First-principles data

Calculations on Cs2BaPbCl6 (#123) (at 6 GPa) with DFT-PBE yield a cell length a of 5.521 angstrom, a c-axis lattice parameter of 11.02 angstrom, a D_calc of 4.068 g cm⁻³, a mean nearest-neighbour (NN) spacing of 2.953 angstrom, a minimum first-shell distance around Pb of 2.685 angstrom and a distance from lead to the furthest atom in its first coordination sphere of 2.761 angstrom.

Measurements on PbTe (phase not stated) find a band gap of 0.31 eV (298 K, direct, at L point). With GW (G0W0 from LDA), we obtain for zinc-blende lead telluride a computed bandgap energy of 1.16 eV.

Calculations on CdGeO2Br2 (#25) (at 1.5 GPa) with PBE+D3(BJ) yield a computed bandgap energy of 0.00 eV.

Calculations on Mg4PbSiO8 (#216) with optB88-vdW yield a mean atomic volume of 11.2 A^3/atom.

With DFT-PBEsol, we obtain for Sc3In2N5 (#139) (-3% (001) biaxial strain) (remark: doubtful: the gap is so narrow that the bands may be crossed or inverted) a computed smallest direct gap of 0.171 eV.

Calculations on CsKH6SnO6 (#146) with DFT-PBE yield an E_form of -1.30 eV per atom.

In the lab, unstrained CaS (Fm-3m) shows a volume of 23.03 Å³/atom (diffraction). Calculations on rock-salt calcium sulfide (#225) (+1.5% (001) biaxial strain) with DFT-PBE yield a mean atomic volume of 23.8 A^3/atom.

In experiments on unstrained NaFe2O3 (P-3m1), the volume is 10.42 Å³/atom (diffraction). With DFT-PBE, we obtain for NaFe2O3 (#164) ([1-100] axis strained uniaxially by +1.5%) (remark: not the ground state) a mean atomic volume of 10.8 A^3/atom.

In experiments on unstrained MgS (Fm-3m), the highest zone-centre phonon is 240 cm⁻¹ (infrared spectroscopy). With DFT-r2SCAN, we obtain for rock-salt magnesium sulfide (#225) (under +3.6% shear between [001] and [110]) (remark: without LO-TO splitting) a highest Γ-point phonon frequency of 237 cm⁻¹.

With SevenNet-l3i5 (machine-learned potential), we obtain for InGaS3 (#12) a minimum optical phonon frequency ω_min at the Γ point (imaginary modes negative) of -57.09 cm⁻¹.

With DFT-PBEsol, we obtain for GaAlN2 (#156) (-1% (0001) biaxial strain) a conduction-band effective mass of 0.24 m_0.

With PET-OMAD-S (machine-learned potential), we obtain for SbBN2 (P3m1) an elastic stiffness constant C11 of 366.4 GPa, an elastic stiffness constant C12 of 168.1 GPa, an elastic stiffness constant C13 of 26.23 GPa, an elastic stiffness constant C33 of 174.7 GPa and an elastic stiffness constant C44 of -28.32 GPa.